First-principles data

Within hybrid DFT (HSE06), Li6Sb4S9 (C2/m) is found to have a calculated direct gap Eg^dir of 0.77 eV.
Within hybrid DFT (HSE06), RbAu2Br5Cl2 (C2/c) is found to have a calculated direct gap Eg^dir of 1.65 eV.
OsSbTe (P21/c) was studied in DFT (r2SCAN), where its calculated direct gap Eg^dir equals 1.39 eV.
Within HSEsol, K2LiLuP2 (Ibam) is found to have a calculated direct gap Eg^dir of 2.11 eV, a crystal density of 3.39 g cm⁻³ and an energy above the lowest-energy combination of other phases of 14 meV atom⁻¹.
Within hybrid DFT (HSE06), cubic BAs (F-43m) is found to have a calculated direct gap Eg^dir of 4.11 eV. In experiments on BAs (F-43m), the smallest direct gap is 4.12 eV (298 K, ellipsometry).
Cu4TiO4 (Immm) was studied in hybrid DFT (HSE06), where its calculated direct gap Eg^dir equals 1.76 eV and its crystal density equals 5.54 g cm⁻³.
Within hybrid DFT (HSE06), Hg2As3I (C2/c) is found to have a calculated direct gap Eg^dir of 1.46 eV.
Cs3Sn3Bi (P63) was studied in hybrid DFT (HSE06), where its calculated direct gap Eg^dir equals 1.49 eV.
NaY(CO3)2 (R3m) was studied in hybrid DFT (HSE06), where its calculated direct gap Eg^dir equals 5.67 eV, its crystal density equals 3.36 g cm⁻³ and its energy above the lowest-energy combination of other phases equals 84 meV atom⁻¹.
Within r2SCAN+D4, SiH3Br (P21/c) is found to have a calculated direct gap Eg^dir of 5.36 eV.
Within hybrid DFT (HSE06), Na2Si(BO3)2 (R-3m) is found to have a calculated direct gap Eg^dir of 4.97 eV.
Within r2SCAN+U+rVV10, Na7V2O2Cl9 (Immm) is found to have a calculated direct gap Eg^dir of 1.43 eV.
CoCl2 (P21/c) was studied in hybrid DFT (HSE06), where its calculated direct gap Eg^dir equals 3.80 eV. In the lab, CoCl2 (R-3m) shows an optical gap of 3.35 eV (single crystal, charge-transfer absorption edge).
Within hybrid DFT (HSE06), LiAgF2 (R-3m) is found to have a calculated direct gap Eg^dir of 5.06 eV, a crystal density of 5.11 g cm⁻³ and an energy above the lowest-energy combination of other phases of 44 meV atom⁻¹.
Within hybrid DFT (HSE06), Cs2Ni3S4 (Fddd) is found to have a calculated direct gap Eg^dir of 2.78 eV.
Within r2SCAN+rVV10, Cs2MnCl4F2 (I4/mmm) is found to have a calculated direct gap Eg^dir of 1.54 eV.